We ran PBE on the (110) surface plane of titanium nitride TiN (10.4 Å film) (remark: doubtful: it includes the strain energy of another functional's geometry) and found that its surface energy is 2.7 J/m².

We ran MACE-MPA-0+D3(BJ) (machine-learned potential) on a sheet of hafnium platinum sulfide HfPtS4 (P2/m) (1 layer) and found that its energy of formation is -0.9 eV per atom.

We ran PBEsol on the (001) surface plane of C54 Si2Ti (8.5 Å film) and found that its work function is 3.8 eV. Experiment gives Si2Ti (Fddd) a work function of 4.1 eV.

We ran LDA on a sheet of AlBN2 and found that its electron affinity is 2.2 eV.

We ran PBE on a Bi_Sb center in GeNbSb (P4/nmm) (1 in 8) and found that its density of states within about 0.4 eV of the Fermi level is 0.272 states/eV per atom.

When a W_Mo center in orthorhombic CMo2 (6.25% W) is calculated with PW91, the density of states within about 0.4 eV of the Fermi level is 0.545 states/eV per atom.

We ran PET-OMAD-S (machine-learned potential) on TiCu (Pnma) (remark: without LO-TO splitting) and found that its top optical phonon is 291 cm⁻¹.

We ran PBE on the (110) surface plane of zinc-blende CTi (8.4 Å film) and found that its surface energy is 1.9 J/m². When CTi (Fm-3m) is measured, the mean surface energy is 1.19 J/m² (polycrystal).

We ran PBEsol on the (110) surface plane of rock-salt InN (11.5 Å film) and found that its density of states within about 0.2 eV of the Fermi level is 0.171 states/eV per atom.

We ran PBEsol on ZrNb3C2N2 (P3m1) and found that its lowest optical phonon at the zone centre (negative if imaginary) is 111.0 cm⁻¹.

When a sheet of 2H-S2Ta (P6_3/mmc) (2 layers) is calculated with LDA, the work function is 6.2 eV. When S2Ta (P63/mmc) is measured, the work function is 5.6 eV.

When a neutral O vacancy (3-fold site) in fergusonite YNbO4 (C2/c) (24-atom cell) is calculated with r2SCAN, the calculated widest gap near the Fermi level is 2.929 eV and the calculated gap between filled and empty levels is 1.092 eV. Experimentally, undoped YNbO4 (monoclinic fergusonite, C2/c) has a band gap of 4.55 eV (powder, UV-vis diffuse reflectance).

We ran PBE+D3(BJ) on a sheet of ordered Hf0.8Zr0.2Se2 (C2/m) (1 layer) (remark: doubtful) and found that its mean electron mass is 0.34 electron masses.

When an Al_Ga[0] center (site 2 of 2) in indium gallium aluminum nitride InGaAlN3 (P3m1) (36-atom cell) is calculated with HSE06@PBE, the calculated widest gap near the Fermi level is 1.611 eV and the calculated gap between filled and empty levels is 1.611 eV.

When ordered Sn0.5Ge0.5Te (Cm) is calculated with LDA (remark: doubtful), the lattice constant a is 7.448 Å.

When a sheet of 1T-TiSe2 (P-3m1) (2 layers) is calculated with r2SCAN+D3(BJ), the density of states within about 0.2 eV of the Fermi level is 0.235 states/eV per atom.

When BaBrPYb (R3m) is calculated with PET-OMat-S (machine-learned potential) (remark: doubtful: it relaxed to a cell whose proportions differ from the given one's by over 8%; without LO-TO splitting), the top optical phonon is 276 cm⁻¹.

We ran PBEsol on a sheet of ordered MoSe1.5Te0.5 (remark: doubtful) and found that its electron affinity is 3.6 eV.

We ran r2SCAN on cubic Cl3CsSn and found that its density is 3.434 g/cm³, its mean distance to the nearest neighbour is 3.017 Å, its lattice constant a is 5.573 Å and its mean distance from Cl to its 2 nearest neighbours is 2.786 Å. When Cl3CsSn (Pm-3m) is measured, a = 5.589 Å (powder XRD). When Cl3CsSn (monoclinic, P21/c) is measured, the density is 3.45 g/cm³ (single crystal, directly measured density).

When the (010) surface of LiSbSe2 (P21/m) (8.6 Å film) is calculated with HSE06@PBE, the ionization potential is 5.4 eV.

We ran PBE0@PBE on the (10-11) surface of ilmenite-type MgGeO3 (R-3) (8.2 Å film) and found that its calculated smallest direct gap is 4.787 eV. When bulk MgGeO3 (Pbca) is measured, the optical gap is 5.68 eV (polycrystal, 295 K, diffuse reflectance).

We ran PBEsol on the (100) surface plane of B2CNi2Y (I4/mmm) (7.0 Å film) and found that its surface energy is 2.5 J/m².

We ran PBEsol on a Sb_Ge center (site 1 of 2) in Ge2MgO6Zn (R3) (1 in 8) and found that its lattice constant a is 5.039 Å, its lattice constant c is 13.89 Å, its mean distance from the doped site to its 6 nearest neighbours is 2.066 Å and its change in volume per atom is 3.244 %.

When ZrTiN2I2 (Pmm2) is calculated with PBE, the calculated smallest direct gap is 0.441 eV.